Simulation summary

LaAsSe3 (space group P21/m)
functional: PET-MAD-S 1.6 (machine-learned potential)
remark: without LO-TO splitting
highest Γ-point phonon frequency: 260 cm-1

tetragonal K4HI3 (space group P4/mmm, no. 123), same cell size and shape as K4HBr3
functional: DFT (PBEsol)
nearest-neighbor distance averaged over all atoms: 3.032 Å
mean bond length between the I site and its 6 nearest neighbours: 3.268 Å

rhombohedral ordered Cd0.5Zn0.5Se (space group R3m, no. 160)
functional: Stillinger-Weber (force field)
Voigt–Reuss–Hill shear modulus: 30.04 GPa
VRH-averaged elastic modulus E: 77.27 GPa
total energy with respect to the P-4m2 structure: 5.67 meV atom⁻¹

cubic Pb2SnTiO6 (space group Fm-3m, no. 225), -2.25% equibiaxial strain in (001)
functional: PBEsol+U
theoretical E_g (direct): 2.419 eV

trigonal ordered Mg0.5Zn0.5O (space group P3m1, no. 156), uniaxial strain ∥ [11-20]: -1.6%
functional: PET-OMAD-S (machine-learned potential)
mean atomic volume: 11.8 A^3/atom

rutile hafnium dioxide
functional: DFT (PBEsol)
mean atomic volume: 12.3 A^3/atom
experiment: HfO2 (P21/c): volume 11.53 Å³/atom (diffraction)

wurtzite aluminum antimonide
functional: GW (G₀W₀@PBE)
theoretical E_g (direct): 1.571 eV
experiment: AlSb (F-43m): smallest direct gap 2.27 eV (300 K)

tetragonal ordered Al0.75In0.25 (space group I4/mmm, no. 139), +2% equibiaxial strain in (001)
functional: DFT (PBEsol)
remark: doubtful: the k-mesh, or the interpolation on it, may be too coarse; without LO-TO splitting
highest Γ-point phonon frequency: 253 cm-1

Sn2SSe3 (space group P-3m1), P-3m1 order with 12% unlike pairs
functional: PBEsol+D3(BJ)
remark: doubtful: it relaxed to a cell whose proportions differ from the given one's by over 8%
ΔE vs. P3m1 order: -0.274 meV atom⁻¹

titanium mononitride (TiN), uniaxial strain ∥ [111]: +1.5%
functional: MEAM (force field)
lowest optical phonon frequency at Γ (imaginary shown as negative): 537.8 cm-1

rhombohedral Hg2PCl (space group R3m, no. 160)
functional: DFT-LDA
mean atomic volume: 26.3 A^3/atom

2H delafossite copper(I) aluminate
functional: HSE06 hybrid DFT
theoretical E_g (direct): 4.059 eV

hexagonal Zr6GaSn (space group P-6m2, no. 187)
functional: DFT (PBE)
formation energy per atom: -0.33 eV atom⁻¹

MgGeO2 (space group P4/nmm)
functional: rev-vdW-DF2
m_e*: 0.49 m_0

Pb3SnTi2O9 (space group Pmm2), +3.6% biaxial strain in the (010) plane
functional: r2SCAN0
theoretical bandgap energy: 4.14 eV

tetragonal K2OsMoO6 (space group P4/mmm, no. 123)
functional: PET-OMat-S (machine-learned potential)
bulk elastic modulus: 174 GPa

hexagonal ordered Sn0.5Ge0.5 (space group P6_3mc, no. 186), under 0.5 GPa pressure
functional: GFN1-xTB (tight binding)
mean atomic volume: 28.1 A^3/atom

monoclinic ordered Ge0.5Si0.5O2 (space group P2_1/c, no. 14), uniaxial strain ∥ [100]: -0.5%
functional: HSE06@PBE
theoretical E_g (direct): 4.745 eV

NaCl-type hafnium monocarbide, uniaxial strain ∥ [001]: +1.5%
functional: SevenNet-l3i5 (machine-learned potential)
mean atomic volume: 12.7 A^3/atom

Ba2Bi (space group I4/mmm)
functional: DFT (PBEsol)
mean atomic volume: 43.5 A^3/atom

Al3PAsSb (space group Imm2)
functional: DFT (PBEsol)
formation energy per atom: -0.33 eV atom⁻¹

Ti3CN2 (space group C2/m), C2/m order
functional: GFN1-xTB (tight binding)
polycrystalline transverse sound velocity: 4.641 km/s
elastic Debye temperature θ_D: 730.6 K

trigonal PbCdSeTe (space group P3m1, no. 156)
functional: HSE06 hybrid DFT
theoretical E_g (direct): 1.405 eV

monoclinic ordered Hf0.5Ti0.5C (space group C2/m, no. 12), +1.2% equibiaxial strain in (100)
functional: r2SCAN meta-GGA
maximum first-shell C–neighbour separation r_max: 2.325 Å
out-of-plane strain normal to (100): -0.627 %

indium(III) arsenide (InAs), ε_biax = +2.25% in the (110) plane, all other strains zero
functional: r2SCAN meta-GGA
remark: without LO-TO splitting
highest Γ-point phonon frequency: 199 cm-1
experiment: unstrained InAs (zinc blende, F-43m): highest zone-centre phonon 217.3 cm⁻¹ (300 K, Raman)

rhombohedral RuPt (space group R-3m, no. 166), +0.5% equibiaxial strain in (0001)
functional: DFT (PBEsol)
remark: without LO-TO splitting
highest Γ-point phonon frequency: 217 cm-1

In8N7As (space group Fmm2)
functional: PET-OMat-S (machine-learned potential)
lowest optical phonon frequency at Γ (imaginary shown as negative): 66.59 cm-1

CuAu-type In0.5Ga0.5As
functional: DFT (PBE)
lowest optical phonon frequency at Γ (imaginary shown as negative): 59.51 cm-1

delafossite CuScO2 (space group R-3m)
functional: DFT (PBEsol)
calculated density: 4.655 g/cm3
nearest-neighbor distance averaged over all atoms: 1.886 Å
unit-cell parameter a: 3.202 Å
c lattice constant: 16.93 Å
mean bond length between the Sc site and its 6 nearest neighbours: 2.107 Å
experiment: a = 3.22, c = 17.1 Å (3-layer polytype, powder)

ordered In0.75Ga0.25Te, ultrathin sheet, biaxially strained in plane by +1.5%
functional: DFT (PBE)
E_strain: 2.466 meV atom⁻¹
mean normal membrane stress (tension positive): 0.783 N/m

tetragonal CuLaOTe (space group P4/nmm, no. 129)
functional: DFT (PBEsol)
theoretical E_g (direct): 1.092 eV
experiment: band gap 2.3 eV (ZrCuSiAs type)

tetragonal Ru2PtAgAl2 (space group P4mm, no. 99)
functional: SevenNet-0 (machine-learned potential)
remark: doubtful: it relaxed to a cell whose proportions differ from the given one's by over 8%
c44: 63.77 GPa
polycrystalline Poisson's ratio ν (Hill average): 0.401
longitudinal wave velocity of the polycrystalline aggregate: 4.934 km/s
polycrystalline transverse sound velocity: 2.008 km/s
elastic Debye temperature θ_D: 276.2 K